Computed values

| crystal | space group | case | functional | remark | result | measured |
|---|---|---|---|---|---|---|
| Ba6BiB3S12 | P2_1/c | - | PBE0 | - | volume per atom 26 A^3/atom | volume = 25.68 Å³/atom (293 K, diffraction) |
| GdMnO3 | Pnma | - | vdW-DF-cx | - | m_spin(Gd) 6.76 Bohr magnetons; m_spin(Mn) 3.22 Bohr magnetons | - |
| jacobsite (MnFe2O4) | - | - | LAK | - | volume per atom 11 A^3/atom | volume = 10.96 Å³/atom (diffraction) |
| Na7Co2O6 | C2/c | - | PBE+U | - | m_spin(Co) 2.45 Bohr magnetons; m_spin(O) 0.24 Bohr magnetons | - |
| zinc-blende CdTe | F-43m | on the r2SCAN+rVV10 structure | DD-RSH-CAM with spin-orbit coupling | - | calculated band gap 1.7 eV | band gap = 1.56 eV (bulk) |
| orthorhombic Ca2Ge | - | - | revPBE+D3 | - | volume per atom 26 A^3/atom | Ca2Ge (P63mc): volume = 31.39 Å³/atom (diffraction) |
| CdCl2-type NiI2 | R-3m | - | r2SCAN+D3 | - | cell length a 3.932 Å; unit cell dimension c 19.763 Å | a = 3.895, c = 19.63 Å (CdCl2 type, X-ray diffraction) |
| CsCl-type RuAl | - | - | BEEF-vdW | - | polycrystalline shear modulus G 105 GPa; polycrystalline elastic modulus E 268 GPa; effective isotropic Poisson ratio 0.276; single-crystal elastic constant C11 311 GPa; single-crystal elastic constant C12 144 GPa; single-crystal elastic constant C13 144 GPa | shear modulus = 106 GPa (polycrystal, experimental column of Table 8), Young's modulus = 271 GPa (polycrystal, experimental column of Table 8), Poisson's ratio = 0.28 (polycrystal, experimental column of Table 8) |
| RbBO2 | R-3c | - | vdW-DF2 | - | calculated smallest direct band-gap energy Eg,dir 3.68 eV | - |
| CrP4 | C2/c | - | vdW-DF2 | - | longitudinal velocity of sound 6.44 km s⁻¹; transverse acoustic velocity 3.81 km s⁻¹; Debye temperature θD 463 K | - |
| NaCeP2Se6 | P2_1/c | - | rev-vdW-DF2 | - | volume per atom 25 A^3/atom | volume = 25.52 Å³/atom (293 K, diffraction) |
| rutile ZnF2 | P42/mnm | - | r2SCAN+rVV10 | the highest of several in any direction | longitudinal optical phonon frequency at the Γ point 517 1/cm | - |
| 2H-MoSe2 | - | - | r2SCAN | - | cell length a 3.323 Å; unit cell dimension c 13.624 Å | a = 3.29 Å |
| α-GeS | - | - | r2SCAN | - | E_coh 3.67 eV per atom | cohesive energy = 715 kJ/mol (heats of formation) |
| Cs2MgSn3Se8 | P2_12_12_1 | at the r2SCAN+rVV10 geometry | r2SCANh | - | calculated smallest direct band-gap energy Eg,dir 2.21 eV | band gap = 1.92 eV (orthorhombic) |
| MnPt | P4/mmm | - | optB88-vdW | - | volume per atom 15 A^3/atom | volume = 14.66 Å³/atom (diffraction) |
| α-Ti | - | - | r2SCAN | - | longitudinal velocity of sound 6.41 km s⁻¹; transverse acoustic velocity 3.41 km s⁻¹; Debye temperature θD 439 K | longitudinal speed of sound = 6070 m/s (298 K), transverse speed of sound = 3125 m/s, or 3.125 km/s (298 K), Debye temperature = 420 K (compiled low-temperature limit) |
| Bi2I4O13 | P2_12_12_1 | - | HSE06, corrected for spin-orbit coupling | - | calculated smallest direct band-gap energy Eg,dir 4.14 eV | - |
| Pt | - | - | r2SCAN+D3 | - | compression modulus 286 GPa | bulk modulus = 276.4 GPa (300 K, Vinet fit, shock compression) |
| Dy2O3 | Ia-3 | - | r2SCAN+D4 | - | cell length a 10.576 Å | a = 10.63 Å (D5_3 (bixbyite type)) |
| NaCl-type KI | - | - | optB86b-vdW | - | longitudinal velocity of sound 2.64 km s⁻¹; transverse acoustic velocity 1.46 km s⁻¹; Debye temperature θD 130 K | longitudinal speed of sound = 2.623 km/s, transverse speed of sound = 1.375 km/s (rock salt, single crystal, 300 K, Hill average of single-crystal constants, ultrasonic pulse), Debye temperature = 132 K (limit as T approaches 0 K) |
| BaDy2CuO5 | Pnma | - | HSEsol | of the electrons alone, at long wavelengths | real part of the refractive index 2.07; birefringence δ 0.0605 | - |
| CrBr3 | R-3 | - | PBEsol | - | m_spin(Cr) 2.74 Bohr magnetons | ordered moment = 2.74 μB (rhombohedral layered, for Cr, 6 K, neutron powder diffraction) |
| rhombohedral B4C | R-3m | - | HSE06 | - | cell length a 5.616 Å; unit cell dimension c 12.045 Å | a = 5.6, c = 12.12 Å (rhombohedral boron carbide, hexagonal axes, X-ray diffraction) |